Task: estimate the DFT-HSE06 result for CaAgO2 (P4/mmm).
Answer: lowest zone-center optical phonon frequency (negative if imaginary) 73.16 cm^-1

Q: What does DFT-r2SCAN give for Al2SSe2 (I41md)?
A: The static εr is 6.5.

Task: estimate the r2SCAN+D3(BJ) result for HfTi2S6 (P-31m) (on the lattice of HfNb2S6).
Answer: average distance from each atom to its closest neighbor 2.434 angstrom and average distance from the Ti site to its 6 nearest neighbors 2.424 angstrom

Task: estimate the SOGGA11-X result for EuMnSbF (Pmmn).
Answer: calculated direct band gap 2.874 eV and maximum local spin moment 6.758 μB

Task: estimate the rev-vdW-DF2 result for Rh3Sn (I4/mmm).
Answer: mean density of states in a window of roughly ±0.2 eV centred on EF 1.305 states/eV per atom and average Fermi velocity 2.064 10⁵ m/s

Task: estimate the rSCAN result for Pb2TeCl2 (C2/m).
Answer: calculated electronic band gap 2.12 eV

When unstrained ScTe (P63/mmc) is measured, the volume is 24.71 Å³/atom (293 K, diffraction).
Q: What does TM give for ScTe (scandium monotelluride) (P63/mmc) ((0001) in-plane biaxial strain of +1.6%)?
A: The atomic volume is 25.1 Å³/atom.

Q: What does DFT-PBEsol give for InAlB2N4 (Pm) (-1.5% strain applied along the [001] axis)?
A: The calculated direct band gap is 2.236 eV.